Computed values

PBE0 predicts that Ga2In4P3As3 [P3m1] (under 4 GPa) has a computed lowest direct band-gap energy E_dir of 1.736 eV.
HSE06 hybrid DFT predicts that alpha-BaZrP2O8 [C2/m] has an average volume per atom of 15.2 A^3/atom.
PET-OMat-S (machine-learned potential) gives SbNO [Cc] (-0.5% biaxial strain in the (001) plane) an average volume per atom of 20.8 A^3/atom.
GGA-PBEsol predicts that IrTa [Pnma] has an electron-phonon resistivity at 300 K of 51.2 μΩ cm.
HSE06 hybrid DFT gives Nb2Si [P-62m] an average volume per atom of 16.3 A^3/atom.
r2SCAN meta-GGA predicts that AlTiC2 [P3m1] (in the WAlC2 lattice) (remark: doubtful: two programs disagree under PBEsol) has a total magnetic moment per atom of 0.25 μ_B/atom.
HSE06 hybrid DFT gives RuIn3 [P42/mnm] (+2% biaxial strain in the (110) plane) an average volume per atom of 22.9 A^3/atom.
r2SCAN meta-GGA predicts that Sc2Sr2O5 [C2/m] (remark: without LO-TO splitting) has an ω_max(Γ) of 610 1/cm.
WC gives HgCdSTe [Pmm2] a lowest optical phonon frequency at Γ (imaginary shown as negative) of 14.53 1/cm.
r²SCAN+D3(BJ) gives ZrSeS4 [P2/m] (remark: without LO-TO splitting) an ω_max(Γ) of 338 1/cm.
GGA-PBEsol predicts that Hf5Se [C2/m] (in the Hf5Te lattice) (remark: without LO-TO splitting) has an ω_max(Γ) of 134 1/cm.
HSE06 hybrid DFT gives Pt4VMnTi2 [Cmmm] an E_f of -0.95 eV per atom.
HSE06 hybrid DFT predicts that Ni2Sc2Si [Immm] (-2.25% (001) biaxial strain) has a mean density of states in a window of roughly ±0.2 eV centred on EF of 0.520 states/eV per atom, an E_strained − E_unstrained of 13.10 meV atom⁻¹ and a mean in-plane stress σ∥ (positive = tensile) of -5.919 GPa.
LAK predicts that AlAuSeS [P2] (remark: doubtful: it includes the strain energy of another functional's geometry) has an excess enthalpy over a mechanical mixture of P2/c AuAlS2 and P2/c AuAlSe2 of 11.19 meV atom⁻¹.
GGA-PBEsol predicts that TlNbO3 [R3m] has an average volume per atom of 13.5 A^3/atom.
GGA-PBEsol gives CdCN2 [I-42d] an average volume per atom of 16.6 A^3/atom. When CdCN2 (R-3m) is measured, the volume is 13.10 Å³/atom (diffraction).